First-principles data

Compound	Space group	expt.	Functional	Calculated band gap [eV]
Na2Al2PoTe3	Fmm2	-	M06-HF	6.58
PdPtAl4	P4/mmm	-	HSEsol	0.00
BaAl2B2O7	R32	optical gap = 6.19 eV	HSE	6.38
MgCdS2	P1	-	HSE	2.99